First-principles data

* ZrNi$_2$Si$_2$ (I4/mmm): r2SCAN-L (remark: doubtful: it includes the strain energy of another functional's geometry) formation energy -0.76 eV per atom
* Ga2B2N3Sb (R3m): optB88-vdW density of states within about 0.4 eV of the Fermi level 0.102 states/eV per atom
* rock-salt LaN (Fm-3m): r2SCAN volume 18.6 Å³ per atom; vs observed: volume = 18.30 Å³/atom (diffraction)
* Mg2Ag2AsP (P4mm), 3 + 3 superlattice: AM05 (remark: doubtful: it includes the strain energy of another functional's geometry) formation energy -0.28 eV per atom
* RbAgC$_2$ (P4$_2$/mmc): AK13 electron effective mass 0.58 electron masses
* tetragonal Mo2B (I4/mcm): PET-OMAD-S (machine-learned potential) volume 11.9 Å³ per atom; vs observed: volume = 12.15 Å³/atom (diffraction)
* ordered SrCuAl$_{0.5}$Ga$_{0.5}$N (P2$_1$/m), 2/2 superlattice: HSE12s calculated band gap 0.00 eV
* W$_8$CoNi (P4/m), 1/1 superlattice: r2SCAN magnetic moment 0.22 μB per atom
* ordered YZn$_{0.5}$Mg$_{0.5}$ (P4/mmm): WC calculated band gap 0.00 eV
* Ca$_2$Pd$_2$In (Immm): vdW-DF-C09 (remark: doubtful: it includes the strain energy of another functional's geometry) formation energy -0.72 eV per atom
* CoIn$_2$ (P4/mmm): SevenNet-0 (machine-learned potential) formation energy 0.00 eV per atom
* Cr3Mo3Ge2 (R-3), 2 + 2 superlattice: HSE06 volume 13.3 Å³ per atom